First-principles data

When SnCsFBr2 (P21/m) is calculated with HSE03+SOC (remark: without LO-TO splitting), the highest optical phonon frequency at Γ is 447 cm⁻¹.

We ran MACE-MPA-0 (machine-learned potential) on In2SeMoO8 (Cmmm) (remark: without LO-TO splitting) and found that its highest optical phonon frequency at Γ is 760 cm⁻¹.

We ran PBEsol on Sr4PbS5 (I4/mmm) (remark: without LO-TO splitting) and found that its highest optical phonon frequency at Γ is 253 cm⁻¹.

When Sn5CoLa (P4/mmm) is calculated with r²SCAN (remark: without LO-TO splitting), the highest optical phonon frequency at Γ is 164 cm⁻¹.

When Al2GaBAs4 (R3m) is calculated with GFN1-xTB (tight binding) (remark: without LO-TO splitting), the highest optical phonon frequency at Γ is 598 cm⁻¹.

We ran MACE-MPA-0 (machine-learned potential) on AlMoTi2C2 (P3m1) (remark: without LO-TO splitting) and found that its highest optical phonon frequency at Γ is 646 cm⁻¹.

When Al3Ga2BiAs6 (P3m1) (cell parameters taken from InGa2Al3As6) is calculated with PBEsol (remark: without LO-TO splitting), the highest optical phonon frequency at Γ is 371 cm⁻¹.

We ran r²SCAN on CsAsF6 (R-3m) (remark: without LO-TO splitting) and found that its highest optical phonon frequency at Γ is 692 cm⁻¹.

When Au2NbCd (P4/mmm) is calculated with BEEF-vdW (remark: without LO-TO splitting), the highest optical phonon frequency at Γ is 178 cm⁻¹.

When WPt2Ni (I-4m2) is calculated with EAM (force field) (remark: doubtful: it relaxed to a cell whose proportions differ from the given one's by over 8%; without LO-TO splitting), the highest optical phonon frequency at Γ is 205 cm⁻¹.

We ran EAM (force field) on Al5Ag3 (Fmm2) (remark: without LO-TO splitting) and found that its highest optical phonon frequency at Γ is 277 cm⁻¹.

We ran PET-MAD-S 1.6 (machine-learned potential) on SnMo3Ti3Ge (R3) (remark: without LO-TO splitting) and found that its highest optical phonon frequency at Γ is 268 cm⁻¹.

When Bi3GaSeTe5 (Pm) is calculated with rVV10 (remark: without LO-TO splitting), the highest optical phonon frequency at Γ is 167 cm⁻¹.

We ran PBEsol on BaPtInSn2 (Imm2) (-1.6% biaxial strain in the (001) plane) (remark: without LO-TO splitting) and found that its highest optical phonon frequency at Γ is 182 cm⁻¹.

We ran PBEsol on InTiSeS (R3m) (cell parameters taken from ZrInSeS) (remark: without LO-TO splitting) and found that its highest optical phonon frequency at Γ is 317 cm⁻¹.

We ran PBEsol on SnHgSTe (C2/m) (cell parameters taken from PbSnSTe) (remark: without LO-TO splitting) and found that its highest optical phonon frequency at Γ is 147 cm⁻¹.

When CrMgTeO6 (P312) is calculated with HSEsol (remark: without LO-TO splitting), the highest optical phonon frequency at Γ is 729 cm⁻¹.

When Zr2S (P63/mmc) (+0.75% strain applied along the [0001] axis) is calculated with HSE06 (remark: without LO-TO splitting), the highest optical phonon frequency at Γ is 325 cm⁻¹.

We ran PBEsol on HgCd2MgSe4 (I-42m) (ε_biax = +2.4% in the (001) plane, all other strains zero) (remark: without LO-TO splitting) and found that its highest optical phonon frequency at Γ is 252 cm⁻¹.

We ran r²SCAN on Ti3C2N (P-3m1) (+2.4% uniaxial strain along [1-100], other dimensions held) (remark: without LO-TO splitting) and found that its highest optical phonon frequency at Γ is 685 cm⁻¹.

We ran r²SCAN+D3(BJ) on HfSe2 (R-3m) (remark: without LO-TO splitting) and found that its highest optical phonon frequency at Γ is 222 cm⁻¹.

When zinc-blende GaN (F-43m) (at 12 GPa) is calculated with PBEsol (remark: without LO-TO splitting), the highest optical phonon frequency at Γ is 580 cm⁻¹. As measured, GaN (F-43m) at ambient pressure has a highest zone-centre phonon of 552 cm⁻¹.

When SnRbAs (R3m) is calculated with PBEsol (remark: without LO-TO splitting), the highest optical phonon frequency at Γ is 211 cm⁻¹.

When Sc3VO4Br4 (Fmm2) (at 3 GPa) is calculated with rVV10 (remark: without LO-TO splitting), the highest optical phonon frequency at Γ is 654 cm⁻¹.